Computed values

HSE06 gives Va<sub>O</sub><sup>×</sup> in cadmium ferrite (I4<sub>1</sub>/amd) (28-atom host supercell) a computed largest spacing between adjacent energy levels near the Fermi level of 1.355 eV, a computed electronic gap between occupied and empty levels of 1.355 eV, a total spin magnetic moment of the cell of 0.000 μB and a largest single-site spin moment (m<sub>max</sub>) of 4.182 μB. As measured, undoped CdFe2O4 (Fd-3m) has a band gap of 2.3 eV.
v2-sregTM predicts that scandium indium aluminum nitride (Sc<sub>3</sub>In<sub>2</sub>Al<sub>3</sub>N<sub>8</sub>) (P3m1) has a computed largest spacing between adjacent energy levels near the Fermi level of 1.419 eV and a computed electronic gap between occupied and empty levels of 1.419 eV.
HSE06 predicts that zinc telluride (P6<sub>4</sub>22) has a computed largest spacing between adjacent energy levels near the Fermi level of 1.351 eV and a computed electronic gap between occupied and empty levels of 1.351 eV. In the lab, ZnTe (cubic, F-43m) shows a band gap of 2.26 eV (300 K).
HSE06 predicts that Va<sub>Zn</sub><sup>×</sup> (site 5 of 5) in Zn<sub>5</sub>CdS<sub>4</sub>Te<sub>2</sub> (P3m1) (36-atom host supercell) has a computed largest spacing between adjacent energy levels near the Fermi level of 1.750 eV and a computed electronic gap between occupied and empty levels of 0.000 eV.
HISS gives Na2BSO4F3 (P-1) a computed largest spacing between adjacent energy levels near the Fermi level of 9.028 eV and a computed electronic gap between occupied and empty levels of 9.028 eV.
r2SCAN gives Va<sub>O</sub><sup>×</sup> (site 3 of 8) in magnesium zinc oxide (Mg<sub>3</sub>Zn<sub>5</sub>O<sub>8</sub>) (Pm) (32-atom host supercell) a computed largest spacing between adjacent energy levels near the Fermi level of 1.499 eV and a computed electronic gap between occupied and empty levels of 1.499 eV.
PBEsol gives WLuO<sub>4</sub>Cl (P-1) a computed largest spacing between adjacent energy levels near the Fermi level of 3.319 eV and a computed electronic gap between occupied and empty levels of 3.319 eV.
B1WC gives KMgTlSiTe4 (I222) a computed largest spacing between adjacent energy levels near the Fermi level of 2.443 eV and a computed electronic gap between occupied and empty levels of 2.443 eV.
HSE06+SOC gives S substituting for Cl in Cs2NaYCl6 (Fm-3m) (1 in 24) a computed largest spacing between adjacent energy levels near the Fermi level of 3.475 eV, a computed electronic gap between occupied and empty levels of 1.864 eV, a total spin magnetic moment of the cell of 0.998 μB, a largest single-site spin moment (m<sub>max</sub>) of 0.511 μB and a largest magnitude of the atomic orbital moment μ<sub>L</sub> of 0.016 μB.
HSE06 gives Al<sub>Pt</sub> in bismuth platinate pyrochlore (1 out of 8) a computed largest spacing between adjacent energy levels near the Fermi level of 2.011 eV and a computed electronic gap between occupied and empty levels of 0.000 eV.
optB88-vdW predicts that Cs2MnCl4 (C2/m) has a computed largest spacing between adjacent energy levels near the Fermi level of 2.217 eV and a computed electronic gap between occupied and empty levels of 2.217 eV.
DD-RSH-CAM predicts that Va<sub>Ti</sub><sup>×</sup> (site 2 of 3) in hafnium titanium oxide (HfTi<sub>3</sub>O<sub>8</sub>) (Cm) (36-atom host supercell) (remark: doubtful: a hybrid seldom loses a moment, so this one has probably kept a false state from its start) has a computed largest spacing between adjacent energy levels near the Fermi level of 1.756 eV, a computed electronic gap between occupied and empty levels of 0.939 eV, a total spin magnetic moment of the cell of 0.000 μB and a largest single-site spin moment (m<sub>max</sub>) of 0.786 μB.
GW (G₀W₀@HSE06) gives Si<sub>Ge</sub><sup>×</sup> in Si<sub>6</sub>C<sub>5</sub>Ge (C222) (48-atom host supercell) a computed largest spacing between adjacent energy levels near the Fermi level of 1.108 eV and a computed electronic gap between occupied and empty levels of 1.108 eV.
DSH gives S<sub>Se</sub><sup>×</sup> in PtCs<sub>2</sub>SSe (Imm2) (35-atom host supercell) a computed largest spacing between adjacent energy levels near the Fermi level of 3.061 eV and a computed electronic gap between occupied and empty levels of 3.061 eV.
PBEsol gives Re<sub>Mg</sub> in orthorhombic magnesium silicon nitride (Pna2<sub>1</sub>) (with 25% rhenium) (remark: doubtful: the moment doesn't fit the electron count, so bands are partly filled on this k-mesh) a computed largest spacing between adjacent energy levels near the Fermi level of 1.569 eV and a computed electronic gap between occupied and empty levels of 0.000 eV. As measured, undoped MgSiN2 (wurtzite-type superstructure, orthorhombic, Pna21) has a band gap of 5.6 eV (powder, X-ray absorption and emission spectroscopy).
HSE06+D3(BJ) predicts that Ru substituting for Ga (site 2 of 2) in γ-GaSe (R3m) (1 in 14) (remark: doubtful) has a computed largest spacing between adjacent energy levels near the Fermi level of 0.774 eV. Experimentally, undoped GaSe (R3m) has a band gap of 2.0 eV.